First-principles data

As measured, Sr2ScO3F (K2MgF4-type layered perovskite, I4/mmm) has a band gap of 5.38 eV (powder, diffuse reflectance spectroscopy). Within HSE06, Sr2ScO3F [P4/nmm] is found to have a computed band gap of 5.2 eV.